First-principles data

When BaSi2 (P-3m1) is measured, the volume is 25.20 Å³/atom (diffraction).
Q: What does LDA give for trigonal barium disilicide?
A: The volume is 24.0 A^3/atom.

Task: estimate the LDA result for AlAsGa3Sb3 (space group P3m1).
Answer: incompressibility 59 GPa

Task: estimate the SevenNet-0 (machine-learned potential) result for L12 Ni3Fe (space group Pm-3m) (-3% uniaxial strain along [110], other dimensions held) (remark: without LO-TO splitting).
Answer: highest optical phonon frequency at Γ 313 cm-1

Task: estimate the vdW-DF2 result for BaBrLuO6 (space group P312).
Answer: volume 17.0 A^3/atom

Task: estimate the MACE-MPA-0 (machine-learned potential) result for F6MnNbRb2 (space group Fm-3m).
Answer: polycrystalline shear modulus in the Voigt-Reuss-Hill approximation 19.59 GPa, Hill-averaged Young's modulus 53.91 GPa, elastic tensor component C11 107.6 GPa, elastic tensor component C12 54.76 GPa, elastic tensor component C44 16.01 GPa and Poisson's ratio from the Hill-averaged bulk and shear moduli 0.376

Q: What does HSE06 give for blue gold (AuIn2) (-0.8% uniaxial strain along [111]) (remark: without LO-TO splitting)?
A: The highest optical phonon frequency at Γ is 120 cm-1.

Q: What does PET-MAD-S 1.6+D3(BJ) (machine-learned potential) give for La2PoSSe (space group Cm)?
A: The volume is 31.5 A^3/atom.

Task: estimate the rVV10 result for Bi2Cu2O2SSe (space group P4mm).
Answer: incompressibility 77 GPa

Q: What does r²SCAN give for Ga3InP2Sb2 (space group P-4m2)?
A: The elastic tensor component C33 is 101.9 GPa, the elastic tensor component C44 is 44.27 GPa, the Poisson's ratio from the Hill-averaged bulk and shear moduli is 0.256, the empirically estimated Vickers hardness is 5.622 GPa, the longitudinal acoustic velocity (polycrystalline average) is 4.720 km/s and the vt (polycrystal) is 2.703 km/s.

Q: What does LDA give for Hf3Nb2Sc (space group P-62m) (on the lattice of ScHf3Zr2)?
A: The electronic density of states near the Fermi level (within about 0.2 eV) is 1.352 states/eV per atom.

Q: What does r²SCAN give for ordered Cd0.25Zn0.75Te (space group P-4m2)?
A: The volume is 30.1 A^3/atom.

Task: estimate the HSE06 result for SnPbGe4S2Te4 (space group Cm) (-1.5% biaxial strain in the (001) plane) (remark: without LO-TO splitting).
Answer: highest optical phonon frequency at Γ 222 cm-1

Q: What does TM give for Ag2CaGa3 (space group P6/mmm)?
A: The electronic density of states near the Fermi level (within about 0.2 eV) is 0.262 states/eV per atom.

Q: What does PBEsol give for WVZrSnS8 (space group P-1)?
A: The incompressibility is 38 GPa.

Q: What does BEEF-vdW give for ReV (space group Pm-3m)?
A: The volume is 14.0 A^3/atom.

Q: What does PBEsol give for Cu8NiPt (space group P2/m) (remark: without LO-TO splitting)?
A: The highest optical phonon frequency at Γ is 278 cm-1.